First-principles data

| Formula | Space group | Case | experiment | Method | Remark | Result |
|---|---|---|---|---|---|---|
| CrTiN2 | P4/mmm, tetragonal | - | - | SevenNet-0 (machine-learned potential) | - | bulk modulus B 319 GPa |
| Janus SnSSe | - | two-dimensional (2D) nanosheet, N = 2 layers | - | r2SCAN+rVV10 | - | cleavage energy Ecl 0.28 J m-2 |
| InSe | R3m, rhombohedral | - | formation enthalpy -118 kJ/mol (rhombohedral, 298 K) | PBE+D3 | doubtful: it includes the strain energy of another functional's geometry | heat of formation -0.55 eV atom⁻¹ |
| PtZrGe2 | Pmn21, orthorhombic | - | - | DFT-PBE | - | D(E) averaged from about 0.2 eV below to about 0.2 eV above EF 0.379 states/eV per atom |
| HgSn3 | P63/mmc | (0001) surface, 8.2 Å film | - | DFT-PBE | - | work function φ 3.79 eV |
| Ru9Nb2Ta (0001) | P-3m1, trigonal | 20.0 Å thick | - | DFT-PBEsol | - | work function φ 4.79 eV |
| Cd6TeSSe4 | Cm, monoclinic | - | - | DFT-PBE | - | cell volume per atom 30.2 Å^3/atom |
| In2GaTe3 | P-3m1 | neutral N interstitial, 24-atom cell, from the pure elements | - | DFT-r2SCAN | - | defect formation energy 1.84 eV |
| ordered K0.8Na0.2Cl (100) | C2/m, monoclinic | 19.1 Å thick | - | DFT-HSE06 | - | theoretical direct band gap 4.689 eV |
| gray As | R-3m, rhombohedral | two-dimensional (2D) nanosheet, N = 4 layers | - | r2SCAN+D3(BJ) | - | cleavage energy Ecl 0.54 J m-2 |
| Cd2ZnSSe2 | I-4m2 | neutral S interstitial, 30-atom cell, from the pure elements | - | DFT-PBE | - | defect formation energy 1.38 eV |
| Sn3TeSSe4 | - | two-dimensional (2D) nanosheet | - | SCAN | doubtful | ionization potential 5.51 eV |
| Sn2Si2GeC3 | Cm, monoclinic | - | - | DFT-PBE | doubtful: the cell and its end members may not have kept one structure | E_mix (ref. SnSiGe2 and SnSiC2, both Imm2) -13.71 meV per atom |
| CuZrSiAs | P4/nmm, tetragonal | - | - | DFT-PBEsol | - | cell volume per atom 15.8 Å^3/atom |
| tetragonal LaC2 (001) | - | 9.8 Å thick | - | DFT-PBEsol | - | average distance from each atom to its closest neighbor 1.708 angstrom; film thickness measured between the outermost atomic centers 7.784 angstrom; shortest interatomic contact 1.288 angstrom |
| Ti5Te2Se2 (110) | C2/m, monoclinic | 10.0 Å thick | - | DFT-PBEsol | - | D(E) averaged from about 0.2 eV below to about 0.2 eV above EF 0.983 states/eV per atom |
| ordered MnTe0.5Se0.5 | R-3m, rhombohedral | V_Se⁰ center, periodic cell with 28 atoms | MnTe0.5Se0.5 (alloy, P63mc): band gap 2.7 eV (film, UV-visible optical transmission) | PBE+U | - | theoretical widest gap in the density of states around EF 0.371 eV; theoretical E_LUMO − E_HOMO 0.000 eV |
| ordered Sn0.5Ge0.5 | I-4m2, tetragonal | - | - | DFT-PBE | - | cell volume per atom 30.0 Å^3/atom |
| ordered Mo0.5W0.5S2 | P-6m2, hexagonal | Cr_W center, (0001)-oriented, in-plane biaxial strain of +1.6%, 1 of 4 sites doped | undoped Mo0.5W0.5S2 (alloy, P63/mmc): band gap 1.4 eV (photoluminescence at ambient conditions) | GFN1-xTB (tight binding) | - | theoretical widest gap in the density of states around EF 0.770 eV; theoretical E_LUMO − E_HOMO 0.770 eV |
| WMo2S6 | Cm | - | - | PET-OMat-S+D3(BJ) (machine-learned potential) | - | cell volume per atom 17.5 Å^3/atom |
| HfZr2S2Se2Te2 | C2 | - | - | rVV10 | - | heat of formation -1.26 eV atom⁻¹ |
| TaAgS3 (110) | Cmcm, orthorhombic | 6.6 Å thick | - | rev-vdW-DF2 | - | ionization potential 5.54 eV |
| Hf4CN3 | C2/m, monoclinic | - | - | PET-OMat-S (machine-learned potential) | - | heat of formation -1.65 eV atom⁻¹ |
| Pb3Ag | Fm-3m, cubic | - | - | SevenNet-l3i5 (machine-learned potential) | - | maximum zone-centre vibrational frequency of the computational cell 60.62 cm^-1 |
| GeSi3C3Sn | R3m, rhombohedral | - | - | GFN1-xTB (tight binding) | - | D(E) averaged from about 0.4 eV below to about 0.4 eV above EF 0.091 states/eV per atom |
| PbBr2 | Cmce, orthorhombic | two-dimensional (2D) nanosheet, N = 2 layers | - | rev-vdW-DF2 | - | E_vac − E_CBM 4.47 eV |
| Al5P2As2Sb | Imm2, orthorhombic | - | - | DFT (LDA) | - | heat of formation -0.46 eV atom⁻¹ |
| Sc2AlN3 | C2/m | - | - | DFT-PBE | - | crystal density 4.178 g/cm³; average distance from each atom to its closest neighbor 2.151 angstrom; a-axis lattice constant 5.378 angstrom; unit-cell parameter b 9.310 angstrom; c lattice constant 5.357 angstrom; conventional unit-cell parameter β 109.6 ° |
| MoF3 | R-3c | W substituting for Mo, 1 in 8 | - | DFT-PBEsol | - | theoretical widest gap in the density of states around EF 0.822 eV; theoretical E_LUMO − E_HOMO 0.822 eV |
| W2Nb (010) | Fmmm, orthorhombic | 11.4 Å thick | - | DFT-PBE | - | D(E) averaged from about 0.2 eV below to about 0.2 eV above EF 0.789 states/eV per atom |
| GeSiO4 | C2221 | (110) surface, 5.1 Å film | - | DFT-PBE | - | ionization potential 8.41 eV |
| C40 NbSi2 | P6422 | - | - | DFT (LDA) | - | D(E) averaged from about 0.2 eV below to about 0.2 eV above EF 0.391 states/eV per atom |